First-principles data

DFT (r2SCAN) run on Cu2ZnSiS4 [Pc, No. 7] finished: calculated band gap = 2.13 eV [experimental value: Cu2ZnSiS4 (orthorhombic, wurtzite-derived, Pmn21): band gap 3.04 eV]
hybrid DFT (HSE06) run on AuIn2 [R-3m, No. 166] finished: calculated band gap = 0.00 eV [experimental value: AuIn2 (Fm-3m): band gap 0 eV (a metal, no gap)]
N12-SX run on Mg2CdZnTe4 [P-4m2, No. 115] finished: calculated band gap = 2.44 eV
revTPSS run on K2Ag2ThS4 [C2/m, No. 12], uniaxially strained by +1.6% along [100], zero transverse strain finished: calculated band gap = 1.58 eV
hybrid DFT (HSE06) run on YScIn2N4 [P2/m], +1.2% biaxial strain in the (001) plane finished: calculated band gap = 2.66 eV
DFT (r2SCAN) run on Sc3SbBi2 [P-3m1], on the lattice of Y3SbBi2 finished: calculated band gap = 0.00 eV
hybrid DFT (HSE06) run on Be2Zn3Se4Te [Imm2, No. 44] finished: calculated band gap = 2.46 eV
PBE0 run on AlBNP [Pmc21, No. 26], +1.5% biaxial strain parallel to (100) finished: calculated band gap = 2.24 eV
HISS run on SrCdO2 [Pnma, No. 62] finished: calculated band gap = 2.74 eV
rMGGAC run on Ba4PBiO [I4mm, No. 107], [100], [001] shear strain component = +2.25% finished: calculated band gap = 1.09 eV
DFT-LDA run on CsCaI3 [Cmcm] finished: calculated band gap = 3.31 eV
DFT-LDA run on Pt5AlP [P4/mmm, No. 123] finished: calculated band gap = 0.00 eV
GW (G0W0@HSE06) run on SiP [R-3m], at 1.5 GPa finished: calculated band gap = 0.86 eV [experimental value: SiP (Cmc21) at ambient pressure: band gap 1.71 eV]
hybrid DFT (HSE06) run on Sc3ZrCu2 [P4/mmm, No. 123], +1.2% biaxial strain parallel to (001) finished: calculated band gap = 0.00 eV
hybrid DFT (HSE06) run on HfMoNi6 [P-6m2, No. 187] finished: calculated band gap = 0.00 eV
hybrid DFT (HSE06) run on thortveitite-type Sc2Ge2O7 [C2/m] finished: calculated band gap = 6.38 eV
DFT-LDA run on CaLaAgSeTe2 [Cmcm, No. 63] finished: calculated band gap = 0.96 eV
hybrid DFT (HSE06) run on Ta2CO [P-3m1, No. 164] finished: calculated band gap = 0.00 eV
TPSS run on Y3PdAg2 [P4/mmm], on the lattice of Y3PdZn2 finished: calculated band gap = 0.00 eV
DFT (r2SCAN) run on 2H-SiC [P63mc], +0.75% biaxial strain in the (11-20) plane finished: calculated band gap = 2.60 eV [experimental value: unstrained SiC (2H, P63mc): band gap 3.3 eV]
HSEsol run on PbNb2O6 [C2/m, No. 12] finished: calculated band gap = 3.64 eV
hybrid DFT (HSE06) run on NiB [Cmcm], +3% shear strain between [010] and [100] finished: calculated band gap = 0.00 eV [experimental value: unstrained NiB (Cmcm): band gap 0 eV (metallic, no gap)]
DFT (PBEsol) run on Zr2VCr [R-3m, No. 166], lattice parameters set to Zr2VMo values finished: calculated band gap = 0.00 eV
r2SCAN+rVV10 run on BaPbWO6 [P312, No. 149] finished: calculated band gap = 1.75 eV
rMS-RPBEl run on CaPt3Al2 [P6/mmm] finished: calculated band gap = 0.00 eV
r2SCANh run on CrTiSi3C5 [P3m1, No. 156], +0.5% biaxial strain parallel to (0001) finished: calculated band gap = 0.78 eV
DFT (r2SCAN) run on wulfenite (PbMoO4), external pressure of 6 GPa finished: calculated band gap = 2.57 eV
DFT (r2SCAN) run on In2AlN3 [I-4m2, No. 119], +1.5% (001) biaxial strain, out-of-plane dimension fixed finished: calculated band gap = 0.77 eV
HSE12 run on Cs2SrZn2Se2S2 [C2/m, No. 12] finished: calculated band gap = 3.57 eV
SCAN run on CsKH2I4 [I422, No. 97], external pressure of 0.5 GPa finished: calculated band gap = 4.16 eV
r2SCAN0 run on GaAlAs2 [P3m1, No. 156] finished: calculated band gap = 2.47 eV
HSE06+D3(BJ) run on MgI2 [R-3m, No. 166] finished: calculated band gap = 4.23 eV